First-principles data

rock-salt scandium(III) nitride, biaxial ε_∥ = +2%, (001) plane by GGA-PBEsol (remark: without LO-TO splitting) → ω_max(Γ) 346 cm-1 [lab value: ScN (Fm-3m): highest zone-centre phonon 340.7 cm⁻¹ (film, spectroscopic ellipsometry)]
Na3 Nb1 Se4 (space group #217) by DFT-LDA (remark: without LO-TO splitting) → ω_max(Γ) 302 cm-1
Al1 Ga2 P3 (space group #44) by GGA-PBE (remark: without LO-TO splitting) → ω_max(Γ) 423 cm-1
lanthanum lutetium oxide (space group #156), uniaxial strain ε = -0.75% along [11-20] by GGA-PBEsol (remark: without LO-TO splitting) → ω_max(Γ) 528 cm-1
α-Sn (space group Fd-3m) by r²SCAN (remark: without LO-TO splitting) → ω_max(Γ) 191 cm-1 [lab value: Sn (diamond cubic (alpha-Sn), Fd-3m): highest zone-centre phonon 198 cm⁻¹ (film, 300 K, Raman spectroscopy)]
cadmium monosulfide (space group #186), in the CdSe lattice by PBE+D4 (remark: without LO-TO splitting) → ω_max(Γ) 243 cm-1 [lab value: CdS (F-43m): highest zone-centre phonon 246 cm⁻¹ (film, 4.1 nm, 100 K, in situ resonant Raman)]
corderoite (Hg₃S₂Cl₂) (space group #199) by PET-OMAD-S (machine-learned potential) (remark: without LO-TO splitting) → ω_max(Γ) 316 cm-1
Si8 Ta1 Ti6 Zr1 (space group #25) by MACE-MPA-0 (machine-learned potential) (remark: without LO-TO splitting) → ω_max(Γ) 372 cm-1
common salt, uniaxial [001] strain of +2%, laterally clamped by PET-MAD-S 1.6 (machine-learned potential) (remark: without LO-TO splitting) → ω_max(Γ) 174 cm-1 [lab value: NaCl (Fm-3m): highest zone-centre phonon 164 cm⁻¹ (film, far-infrared transmission)]
mercury(II) telluride (space group #154) by PET-OMAD-S (machine-learned potential) (remark: without LO-TO splitting) → ω_max(Γ) 169 cm-1 [lab value: HgTe (zinc blende, F-43m): highest zone-centre phonon 116 cm⁻¹ (film, 1.5 K, resonant Raman scattering)]
Ru2 Ta1 Ti1 (space group #225) by r²SCAN (remark: without LO-TO splitting) → ω_max(Γ) 223 cm-1
Fe1 Ru1 Se4 (space group #10) by WC (remark: without LO-TO splitting) → ω_max(Γ) 309 cm-1